Computed values

HSE06+D3 predicts that GaCl [C2/m] has a volume of 29 Å³ per atom.
r2SCAN meta-GGA predicts that the tetragonal FeIn₂Se₄(101) surface [I-42m] (15.4 Å thick film) has an electron affinity of 5.1 eV.
HSE06 hybrid DFT predicts that Ag3Cu4 [R3] has a density of states within about 0.4 eV of the Fermi level of 0.229 states/eV per atom.
DFT-LDA gives tetragonal Zn₂SiGeP₄ [I-4] a hole mass (harmonic mean over directions) of 0.268 m_e, a shear modulus (Hill average) of 57.23 GPa, a Young's modulus (Hill average) of 142.5 GPa, a highest zone-centre vibration of the computed cell of 476.7 cm⁻¹, an energy of mixing from ZnSiP2 and ZnGeP2 in the I-42d structure of 0.027 meV/atom and a Poisson's ratio (Hill average) of 0.245.
r2SCAN+rVV10 predicts that Ge2SeTe [Pmc21] has a volume of 26 Å³ per atom.
DFT (PBEsol) gives a neutral Cr vacancy defect (VCr) in cubic NaCaCrH₆ [F-43m] (supercell size: 36 atoms) (remark: doubtful: the result may have an error that comes from the set-up or the analysis) a mean outward shift of the defect site's first shell of neighbours of -0.722 Å.
HSE12 predicts that the monoclinic CsC₂N₅(001) surface [C2/c] (15.0 Å thick film) has a computed band gap of 6.1 eV.
PBEsol+DMFT gives NaCoF3 [Cmcm] a computed band gap of 6.3 eV.
r2SCAN meta-GGA predicts that the hexagonal LaPtAs(11-20) surface [P-6m2] (6.5 Å thick film) (remark: doubtful) has a work function of 3.6 eV.
vdW-DF-cx predicts that trigonal IrNi₃Se₈ [P-3m1] has a density of states within about 0.4 eV of the Fermi level of 0.462 states/eV per atom.
DFT (PBEsol) predicts that the monoclinic Zr₅TiC₆(100) surface [C2/m] (20.8 Å thick film) has a work function of 4.1 eV.
DFT (PBEsol) predicts that the (100) surface of CePd2Si2 [I4/mmm] (4.1 Å film) has a work function of 4.1 eV.
HSE12s predicts that the tetragonal V₂CoPd(110) surface [P4/mmm] (3.7 Å thick film) has a work function of 4.4 eV.
In the lab, undoped ZnSnO3 (R-3) shows a band gap of 3.7 eV (powder, optical absorption). r2SCAN+D3(BJ)-ATM predicts that a substitutional Nb impurity at the Zn site (NbZn) in ilmenite ZnSnO₃ (1 out of 8) has a computed widest gap near the Fermi level of 1.440 eV and a computed gap between filled and empty levels of 0.000 eV.
r2SCAN meta-GGA gives a (010) thin film of VHf₃NbC₅ (≈9-Å-thick layer with the outermost Nb substituted by Ti, indices in the ordered crystal's lattice basis) a density of states within about 0.2 eV of the Fermi level of 0.286 states/eV per atom.
HSE06 hybrid DFT predicts that the orthorhombic KNa₂P(100) surface [Pmmn] (9.8 Å thick film) has an electron affinity of 2.6 eV.
vdW-DF2 predicts that monoclinic Ga₂SSeTe [Cm] has a computed gap between filled and empty levels of 0.129 eV.
r2SCAN meta-GGA predicts that rhombohedral Ag₃Ga₂Al₆ [R-3m] (remark: doubtful) has a density of states within about 0.4 eV of the Fermi level of 0.315 states/eV per atom.
r2SCAN meta-GGA predicts that tetragonal Ca₄Bi₂Sb [I-42d] has a lattice constant a of 9.561 Å and a lattice constant c of 9.644 Å.
HSE06 hybrid DFT gives the rhombohedral Ta₃V₃Rh₂(10-10) surface [R32] (6.0 Å thick film) (remark: doubtful: it includes the strain energy of another functional's geometry) a surface energy of 3.1 J/m².
r2SCAN+rVV10 predicts that the orthorhombic Cd₃Zn₂S₃Se₂(100) surface [Imm2] (6.0 Å thick film) has a computed band gap of 1.8 eV.
r2SCAN-L predicts that N substituting for O (site 4 of 8) in CdZnGeO4 [Cm] (12.5% N) has a net spin moment of the cell of 1 μB and a largest spin moment on one atom of 0.466 μB.
r2SCAN meta-GGA predicts that Ag2InGaGeO6 [C2] has an electron effective mass of 0.39 electron masses.
TASK predicts that tetragonal Li₄UO₅ [I4/m] has a computed smallest direct gap of 2.663 eV.
r2SCAN meta-GGA gives cubic FeAl₂ [Fd-3m] a density of states within about 0.4 eV of the Fermi level of 0.602 states/eV per atom.
DFT (PBEsol) gives a neutral Co antisite on the Ti site (CoTi) (next to 10 Al and 2 Co) in monoclinic Ti₃CoAl₈ [P2/m] (supercell size: 24 atoms) a density of states within about 0.4 eV of the Fermi level of 0.540 states/eV per atom.
r2SCAN+SOC gives the orthorhombic MgGaNO(100) surface [Pca2₁] (5.6 Å thick film) an electron affinity of 3.0 eV.
HSE06 hybrid DFT gives Ba2Mg17 [R-3m] a density of states within about 0.4 eV of the Fermi level of 0.439 states/eV per atom.
optB86b-vdW gives the cubic YbHg(110) surface [Pm-3m] (15.6 Å thick film) (remark: doubtful) a density of states within about 0.2 eV of the Fermi level of 0.632 states/eV per atom.
r2SCAN meta-GGA predicts that rhombohedral Ba₈AuAg₃ [R-3m] has a lattice constant a of 9.676 Å and a lattice constant c of 22.95 Å.
r2SCAN+D4 predicts that the (010) surface of BeHg4Te5 [Cm] (6.7 Å film) has an ionization energy of 5.2 eV.
r2SCAN meta-GGA gives the (110) surface of Ti4Mo [I4/m] (10.1 Å film) a mean distance to the nearest neighbour of 2.625 Å, a distance between the film's outermost nuclei of 8.625 Å and a shortest distance between two atoms of 2.507 Å.